Task: estimate the PBE0-1/3 result for InAl2P2As (space group Imm2, No. 44).
Answer: computed E_gap 3.16 eV

Task: estimate the HSE result for CsPbBr3 (space group I4/mcm).
Answer: computed E_gap 2.49 eV

Q: What does GGA-PBEsol give for CaTaNO2 (space group I4/mcm, No. 140)?
A: The formation energy from the elements is -2.46 eV/atom.

Q: What does HSE give for LaPdGa5 (space group P4/mmm)?
A: The computed E_gap is 0.00 eV.

Q: What does MS-B86bl give for TiRhCuAl (space group F-43m)?
A: The density of states N(E) averaged over approximately EF ± 0.2 eV is 0.736 states/eV per atom and the mean Fermi speed is 3.169 10⁵ m/s.

Q: What does r²SCAN give for MgHg6Te7 (space group R3m, No. 160) (+1.6% uniaxial strain along [0001])?
A: The lattice parameter a is 4.624 Å, the unit-cell parameter c is 80.55 Å, the D_calc is 7.084 g/cm^3, the average nearest-neighbor distance is 2.843 Å, the shortest center-to-vertex distance in the Te coordination polyhedron is 2.813 Å and the first-shell Te bond distance (max.) is 2.874 Å.

Task: estimate the EV93 result for Mg3HgS4 (space group Cmmm).
Answer: computed min. direct gap 0.605 eV

Q: What does HSE give for BaAu2Ni (space group R-3m, No. 166)?
A: The formation energy from the elements is -0.31 eV/atom.

Q: What does HSE give for B2 RhAl (+2% biaxial strain in the (111) plane)?
A: The mean atomic volume is 13.4 Å³ per atom.

Task: estimate the r²SCAN result for Mn2RhB2 (space group Cmmm, No. 65).
Answer: mean atomic volume 10.0 Å³ per atom

Task: estimate the r²SCAN result for ordered Ge0.5Si0.5O2 (space group P222_1, No. 17) (on the lattice of SnSiO4).
Answer: computed E_gap 4.38 eV

Task: estimate the PET-OMat-S (machine-learned potential) result for LaTiGaGe2 (space group I-4m2, No. 119).
Answer: Hill shear modulus 36.88 GPa, modulus of elasticity (Hill average) 95.22 GPa, elastic tensor component C11 124.6 GPa, elastic tensor component C12 66.90 GPa, elastic tensor component C13 48.55 GPa and elastic tensor component C33 110.7 GPa

Q: What does GGA-PBEsol give for GaAl2P2Sb (space group I-4m2) (+3% biaxial strain in the (001) plane, other dimensions held)?
A: The computed E_gap is 0.95 eV.

Task: estimate the r²SCAN+D3(BJ) result for Nb3Te2 (space group I4/mmm) (+1% biaxial strain in the (001) plane).
Answer: strain perpendicular to the (001) plane -0.646 %

Task: estimate the HSE result for Ta2PtPd (space group Cmmm, No. 65) (remark: without LO-TO splitting).
Answer: highest-frequency Γ mode without LO–TO splitting 210 cm-1

Task: estimate the evGW0@PBEsol result for chalcopyrite MgSiN2.
Answer: computed E_gap 4.95 eV
When MgSiN2 (wurtzite-type superstructure, orthorhombic, Pna21) is measured, the band gap is 5.6 eV (powder, X-ray absorption and emission spectroscopy).

Q: What does SOGGA give for Cr3Si (space group Pm-3n) (-3.6% biaxial strain in the (001) plane)?
A: The lowest zone-center optical phonon frequency (negative if imaginary) is 228.9 cm-1.

Task: estimate the GGA-PBEsol result for TaPdZn2 (space group P4/mmm, No. 123).
Answer: bulk modulus B 169 GPa

Task: estimate the SCAN result for TiPdCu2 (space group Pmmn) (on the lattice of TiPdAu2).
Answer: density of states N(E) averaged over approximately EF ± 0.2 eV 0.657 states/eV per atom

Task: estimate the LDA+SOC result for 3R-NbS2 (space group R3m) (-1% biaxial strain in the (0001) plane).
Answer: density of states N(E) averaged over approximately EF ± 0.2 eV 0.900 states/eV per atom and mean Fermi speed 2.354 10⁵ m/s

Task: estimate the r²SCAN+SOC result for In2Ga2Sb3As (space group P4mm, No. 99) (remark: doubtful: the cell and its end members may not have kept one structure).
Answer: ΔH_mix relative to InGaSb2 (P4/nmm) and InGaAs2 (P4/nmm) 22.35 meV/atom

Task: estimate the HSE result for Sc2Zr2Au (space group I4/mmm, No. 139) (remark: doubtful: it includes the strain energy of another functional's geometry).
Answer: formation energy from the elements -0.29 eV/atom

Q: What does LDA give for PbTi2SnO6 (space group Amm2) (+3.6% biaxial strain in the (001) plane)?
A: The computed min. direct gap is 0.953 eV.

Q: What does MACE-MPA-0 (machine-learned potential) give for LaYBi2 (space group R-3m, No. 166) (+1% biaxial strain in the (10-10) plane)?
A: The lowest zone-center optical phonon frequency (negative if imaginary) is 77.23 cm-1.